Simulation summary

Experiment gives Sr(N3)2 (Fddd) a static permittivity of 8.3. strontium azide [Fddd, No. 70] was studied in r2SCAN, where its static dielectric constant equals 6.
La3ScSb3 [I4/mmm] was studied in r2SCAN+rVV10 (remark: the magnetic order is undecided), where its largest atomic moment equals 0.69 μB, its magnetisation equals 0.00 T, its size of the spin polarisation at Fermi level equals 0.0 % and its lead of parallel spins over the best other order equals -2 meV per magnetic atom.
YTeCl [Pmmn, No. 59] was studied in HSE06+D3, where its calculated band gap equals 1.8 eV.
Experimentally, Zn2NBr (Pna21) has a band gap of 3.28 eV. Within r2SCAN, Zn2NBr [Pna21, No. 33] is found to have a calculated band gap of 2.5 eV.
NaLaMgTeO6 [R3] was studied in r2SCAN, where its volume equals 12 Å³/atom.
Within an independent-particle absorption spectrum (r2SCAN+rVV10, shifted to HSE06's gap), GeSiP2 [P3m1, No. 156] is found to have a birefringence at 589 nm of 0.150, a refractive index at 589 nm of 3.46 and a calculated height of the onset of absorption above the band gap of 1.67 eV.
Within r2SCAN+rVV10, strontium hydride iodide [Pnma, No. 62] is found to have a formation energy of -1.3 eV/atom.
Within a calculation of effective masses (r2SCAN on HSE06's structure, without spin-orbit coupling), gallium(II) sulfide [Pnnm, No. 58] is found to have a hole mass in the lightest direction of 0.47 mₑ, a hole mass in the heaviest direction of 1.91 mₑ, a holes' distance to the next band at their edge of 0.86 eV, an electrons' least distance to the next band, among the states near their edge of 0.00 eV and a holes' least distance to the next band, among the states near their edge of 0.40 eV.